Compound & Space group & Case & Functional & Result & expt. \\
\hline
YNi4Ga & Cmmm & - & DFT-r2SCAN & lowest zone-center optical phonon frequency (negative if imaginary) 109.6 1/cm & - \\
Hg$_4$Se$_2$Te$_5$Zn$_3$ & No. 160 & under biaxial strain of +0.8% in the (11-20) plane & DFT-r2SCAN & average volume per atom 31.0 Å^3/atom & - \\
SiSn & No. 51 & - & PET-OMAD-S (machine-learned potential) & Debye temperature Θ$_D$ from the average sound velocity 260.9 K & - \\
Al$_5$Mo & No. 189 & - & MACE-MPA-0 (machine-learned potential) & bulk modulus B 128 GPa & - \\
GaAl3N2P2 & P3m1 & - & TM & enthalpy of formation -0.48 eV per atom & - \\
elemental nitrogen (N) & No. 20 & at 2 GPa & HSE06+D3 & calculated E$_g$ (direct) 9.391 eV & N2 (Pa-3): optical gap 8.5 eV (film, 6 K, VUV absorption) \\
Al$_5$N$_2$P$_3$ & No. 160 & - & PET-OMAD-S (machine-learned potential) & average volume per atom 16.1 Å^3/atom & - \\
CsNa$_2$RbTe$_4$Ti & No. 3 & - & DFT-r2SCAN & average volume per atom 42.6 Å^3/atom & - \\